## CrMo6Ti (Cmmm, No. 65)
SevenNet-0 (machine-learned potential) results
remark: without LO-TO splitting
top optical phonon: 236 cm⁻¹

## PbCo5Ge (P4/mmm, No. 123)
HSEsol results
net moment: 1.30 μB per atom

## Ni3Pt3Fe (R3m, No. 160)
PET-OMat-S (machine-learned potential) results
bulk modulus: 208 GPa

## C13P2 (R-3m, No. 166)
PET-MAD-S 1.6 (machine-learned potential) results
energy of formation: 0.79 eV per atom

## GaNiPdSc (F-43m, No. 216)
DFT (LDA) results
volume: 14.0 Å³ per atom

## HfRuGe (Pnma), -0.5% biaxial strain in the (100) plane
DFT-PBEsol results
density of states within about 0.4 eV of the Fermi level: 0.468 states/eV per atom
energy relative to the unstrained cell: 1.033 meV/atom
mean in-plane stress, positive in tension: -1.871 GPa

## AlZn7Sr2 (P-4m2, No. 115)
DFT-PBEsol results
density: 5.589 g/cm³
mean distance to the nearest neighbour: 2.694 Å

## CTe2 (carbon ditelluride) (Pbcn, No. 60)
rMS-RPBEl results
theoretical smallest direct gap: 1.171 eV

## Hg2CuTi-type CoMn2Ge, -0.75% biaxial strain in the (001) plane
WC results
net moment: 0.75 μB per atom
lab value: unstrained CoMn2Ge (F-43m): saturation moment per atom = 0.7475 μB (polycrystal, 5 K, SQUID)

## Al2MoV3C2 (P3m1, No. 156)
PET-OMat-S (machine-learned potential) results
shear modulus (Hill average): 120.0 GPa
Young's modulus (Hill average): 290.9 GPa
elastic constant C11: 321.5 GPa
elastic constant C12: 74.45 GPa
elastic constant C13: 105.3 GPa
elastic constant C33: 299.6 GPa

## C13H12N2O2 (P-1), +0.8% biaxial strain in the (001) plane
rVV10 results
energy relative to the unstrained cell: 0.043 meV/atom
mean in-plane stress, positive in tension: 0.109 GPa

## Pd5MnCd4 (P4/mmm, No. 123), spins alternating (110) planes
DFT-PBEsol results
volume: 16.0 Å³ per atom

## Au3PO4 (I-42m)
DFT-r2SCAN results
volume: 14.7 Å³ per atom

## chalcopyrite magnesium silicon arsenide, +1.5% shear strain between [100] and [001]
DFT-PBEsol results
median energy of the optical transitions: 3.857 eV
energy relative to the unstrained cell: 0.675 meV/atom
shear stress: 0.616 GPa

## AlPtScGe (Cmcm, No. 63)
DFT-PBEsol results
volume: 16.9 Å³ per atom

## TiSr3GeO7 (I4mm, No. 107)
DFT-PBEsol results
remark: without LO-TO splitting
top optical phonon: 689 cm⁻¹